Comparing methods with experiment: band gap

perovskite BaSnO3
- lab: 3.1 eV (perovskite)
- lab: 2.95 eV (cubic perovskite, single crystal, optical transmission)
- lab: 2.99 eV (cubic perovskite, single crystal, 300 K, optical absorption)
- calculated, GW (G0W0@PBEsol): 1.48 eV
- calculated, r²SCAN-L: 1.20 eV
- calculated, DFT-PBEsol: 0.82 eV
- calculated, PBE0: 2.89 eV
- calculated, GW (G0W0@PBE): 2.05 eV
- calculated, mBJ: 2.60 eV
- calculated, DFT (r2SCAN): 1.56 eV
- calculated, GW (G0W0@LDA): 2.25 eV

BiB3O6 (C2)
- lab: 4.55 eV (single crystal)
- calculated, hybrid DFT (HSE06): 5.19 eV
- calculated, G0W0 with spin-orbit coupling: 5.83 eV
- calculated, r²SCAN+rVV10: 4.28 eV
- calculated, an optimally tuned hybrid with spin-orbit coupling: 5.83 eV
- calculated, DD-RSH-CAM with spin-orbit coupling: 6.30 eV
- calculated, DD-r²SCANH with spin-orbit coupling: 6.14 eV

orthorhombic Bi4Ti3O12 (Aea2)
- lab: 3.33 eV (orthorhombic layered perovskite (Aurivillius), powder, UV-vis diffuse reflectance spectroscopy)
- calculated, r²SCAN+rVV10: 2.87 eV
- calculated, hybrid DFT (HSE06): 3.94 eV
- calculated, DD-r²SCANH with spin-orbit coupling: 3.80 eV
- calculated, G0W0 with spin-orbit coupling: 3.87 eV
- calculated, r²SCANh: 3.73 eV
- calculated, DFT (r2SCAN): 2.91 eV

stannite Cu2FeSnS4
- lab: 1.3 eV
- lab: 1.33 eV (optical gap, powder, solvothermal spheres 0.4-0.6 um, approximate value)
- calculated, WC: 0.00 eV
- calculated, DFT-PBEsol: 0.00 eV
- calculated, GW (G0W0@r²SCAN): 0.62 eV
- calculated, r²SCAN+rVV10: 0.54 eV
- calculated, hybrid DFT (HSE06): 1.52 eV
- calculated, DFT (LDA): 0.00 eV
- calculated, DFT (r2SCAN): 0.54 eV
- calculated, DFT-PBE: 0.00 eV

8-MnP4
- lab: 0.28 eV (monoclinic 8-layer (8L), single crystal, thermal gap, twice the resistivity activation energy, resistivity vs temperature)
- calculated, hybrid DFT (HSE06): 1.65 eV
- calculated, DFT (r2SCAN): 0.72 eV

Y2Mo4O15 (P21/c)
- lab: 3.5 eV (optical gap, roughly, from a Tauc plot for an indirect gap, at an unstated temperature, by diffuse reflectance, on a powder)
- calculated, HLE17, on the r²SCAN structure: 3.37 eV
- calculated, hybrid DFT (HSE06): 4.80 eV
- calculated, DFT-PBEsol: 3.32 eV
- calculated, an optimally tuned hybrid with spin-orbit coupling: 5.74 eV
- calculated, PBE0: 5.72 eV
- calculated, rev-vdW-DF2: 3.30 eV
- calculated, CAM-B3LYP, on the r²SCAN structure: 7.96 eV
- calculated, DFT (r2SCAN): 3.76 eV

KPb2(CO3)2F (P63/mmc)
- lab: 3.9 eV (UV-vis absorption edge)
- calculated, HSE06+D3: 4.44 eV
- calculated, r²SCAN+rVV10: 3.69 eV
- calculated, hybrid DFT (HSE06): 4.47 eV
- calculated, TASK: 4.77 eV
- calculated, r²SCAN+D3(BJ): 3.72 eV
- calculated, vdW-DF-C09: 2.96 eV
- calculated, rVV10: 3.05 eV
- calculated, DFT (LDA): 3.02 eV

α-quartz SiO2
- lab: 9.0 eV (quartz, approximate)
- lab: 8.9 eV (α-quartz)
- calculated, hybrid DFT (HSE06): 7.67 eV
- calculated, GW (G0W0@PBE): 8.83 eV
- calculated, DFT (LDA): 5.73 eV
- calculated, DFT-PBE: 5.71 eV
- calculated, GW (G0W0@PBEsol): 8.83 eV
- calculated, HSEsol: 7.46 eV
- calculated, TPSS: 6.01 eV
- calculated, DFT-PBEsol: 5.70 eV